Computed values

tetragonal AlAsPTl [I41md] was studied in DFT (PBEsol), where its density of electronic states g(E) within roughly 0.2 eV on either side of the Fermi level equals 0.384 states/eV per atom.

monoclinic GeMgO4Zn [Cm] was studied in AM05 (remark: doubtful), where its direction-averaged hole mass m_h (harmonic mean) equals 1.688 m_0.

Within DFT-LDA, hexagonal C2PbSiTi4 [P-6m2] is found to have a formation energy from the elements of -0.78 eV/atom.

tetragonal MgPd5Zn2 [I4/mmm] was studied in DFT (PBEsol), where its formation energy from the elements equals -0.56 eV/atom.

Within DFT (PBEsol), orthorhombic Co5Mo2Rh [Amm2] ((010) biaxial strain, ε = +3%) is found to have a density of electronic states g(E) within roughly 0.2 eV on either side of the Fermi level of 0.812 states/eV per atom, a spin polarization near E_F of -1.19 %, a highest spin magnetic moment among all atomic sites of 0.547 μB, a strain energy of 33.47 meV per atom and a ⟨σ_∥⟩ (tension positive) of 14.92 GPa.

Within HSE06 hybrid DFT, monoclinic Cs2Te5 [C2/m] (at the lattice parameters of Rb2Te5) is found to have a nearest-neighbor distance averaged over all atoms of 3.084 Å and a mean distance between the cesium site and the 10 closest atoms of 3.931 Å.

Within r2SCAN+D4, Mg4ZnS5 [R-3m] is found to have a formation energy from the elements of -1.55 eV/atom.

orthorhombic In5Lu3 [Cmmm] (at the lattice parameters of Sc3In5) was studied in DFT (PBEsol), where its Debye temperature from elastic wave velocities equals 246.4 K.

h-Al2Ti (shear strain of +6.75% between the [001] and [010] directions) was studied in MACE-MPA-0 (machine-learned potential), where its strain energy equals 22.44 meV per atom and its τ equals 6.777 GPa.

monoclinic Ag4Au2Mn2Pd3 [C2/m] (spin-restricted) was studied in r2SCAN meta-GGA, where its mean atomic volume equals 15.4 Å3/atom.

CrSn2O6 [P42/mnm] (-1.6% uniaxial strain along [110]) was studied in v2-sregTM, where its net magnetization equals 0.22 μ_B/atom.

Within DFT (PBEsol), orthorhombic CoNiTa [Cmcm] is found to have a density of electronic states g(E) within roughly 0.2 eV on either side of the Fermi level of 0.741 states/eV per atom, a Hill-averaged shear modulus G_H of 94.67 GPa, a Young's modulus (Voigt–Reuss–Hill average) of 252.5 GPa, a Poisson's ratio (Hill) of 0.334, a polycrystalline longitudinal sound velocity of 5.379 km s⁻¹ and a polycrystalline shear wave velocity of 2.688 km s⁻¹.

Within RPA@PBEsol, Rh2Ag [P-3m1] (remark: doubtful: it includes the strain energy of another functional's geometry) is found to have a formation energy from the elements of 0.17 eV/atom.

Within PET-OMAD-S (machine-learned potential), hexagonal Au2MgY [P63/mmc] is found to have a formation energy from the elements of -0.80 eV/atom.

Within MACE-MPA-0 (machine-learned potential), tetragonal As3Ir4MnNd2 [P-4m2] is found to have a formation energy from the elements of -0.68 eV/atom.

Within r2SCAN+rVV10, monoclinic SSc6SiTe4 [C2/m] is found to have a mean atomic volume of 23.3 Å3/atom.

trigonal ordered Hf0.75Zr0.25S1.25Te0.75 [P3m1] ((0001) biaxial strain, ε = +2.4%) was studied in r2SCAN+D3(BJ) (remark: doubtful: the gap is so narrow that the bands may be crossed or inverted), where its calculated VBM–CBM gap equals 0.13 eV.

In experiments on unstrained MgF2 (P42/mnm), the volume is 10.88 Å³/atom (diffraction). Within r2SCAN meta-GGA, rutile MgF2 [P42/mnm] (+2% biaxial strain in the (110) plane) is found to have a mean atomic volume of 11.2 Å3/atom.

trigonal BrLaNiO6 [P312] was studied in HISS (remark: not the ground state), where its Hill-averaged shear modulus G_H equals 61.22 GPa, its Young's modulus (Voigt–Reuss–Hill average) equals 161.7 GPa, its elastic stiffness constant C11 equals 254.1 GPa, its elastic stiffness constant C12 equals 126.7 GPa, its elastic stiffness constant C13 equals 96.92 GPa and its elastic stiffness constant C33 equals 212.3 GPa.

trigonal MgPb5Se3Te3 [P3m1] was studied in HSE06 hybrid DFT, where its formation energy from the elements equals -0.62 eV/atom.

triclinic Ga2S2SeTeZn [P1] ([001] axis strained by +1.6%, remaining dimensions unchanged) was studied in RS-DDH, where its calculated VBM–CBM gap equals 2.40 eV.

Within r2SCAN meta-GGA, CsMnCoCl6 [P312] (remark: doubtful: the run may have ended in a false, metastable or unconverged electronic or spin state) is found to have a net magnetization of 0.93 μ_B/atom.

monoclinic aluminium tantalate (AlTaO4) [P21/c] was studied in r2SCAN meta-GGA, where its calculated E_g (direct) equals 4.301 eV.

Within WC, orthorhombic CoNbPtRu [Pmmm] ((001) biaxial strain, ε = +1.5%) is found to have a density of electronic states g(E) within roughly 0.2 eV on either side of the Fermi level of 0.789 states/eV per atom and an average electron speed at the Fermi level of 3.555 10⁵ m/s.

tetragonal Ba5Bi2OSe [P4/mmm] was studied in HSE06 hybrid DFT, where its unit cell dimension a equals 5.199 Å, its c lattice constant equals 12.62 Å, its crystal density equals 5.839 g/cm3 and its nearest-neighbor distance averaged over all atoms equals 3.138 Å.

rhombohedral Mo3Se4 [R-3m] was studied in rVV10 (remark: not the ground state), where its min. optical phonon freq. at Γ (imag. as negative) equals 41.56 cm-1.

Within DFT (PBEsol), Ni5Al6 [Immm] is found to have a Debye temperature from elastic wave velocities of 538.6 K.

Within r2SCAN meta-GGA, Cr4AuGeC2 [P-6m2] is found to have a bulk modulus of 217 GPa.

Within r2SCAN meta-GGA, monoclinic C3Si2 [C2/m] (uniaxial strain ε = +1% along [100]) is found to have a direction-averaged hole mass m_h (harmonic mean) of 0.412 m_0, a strain energy of 1.135 meV per atom and a uniaxial stress (tension positive) of 3.700 GPa.

In the lab, F7K3Zn2 (I4/mmm) shows a volume of 14.60 Å³/atom (diffraction). Within PET-MAD-S 1.6 (machine-learned potential), Ruddlesden-Popper F7K3Zn2 is found to have a mean atomic volume of 14.4 Å3/atom.

triclinic Hf2S8SnZr [P1] was studied in MACE-MPA-0+D3(BJ) (machine-learned potential), where its mean atomic volume equals 21.9 Å3/atom.

orthorhombic Si4TaV2W4Zr [Amm2] was studied in DFT (PBEsol), where its Debye temperature from elastic wave velocities equals 436.0 K.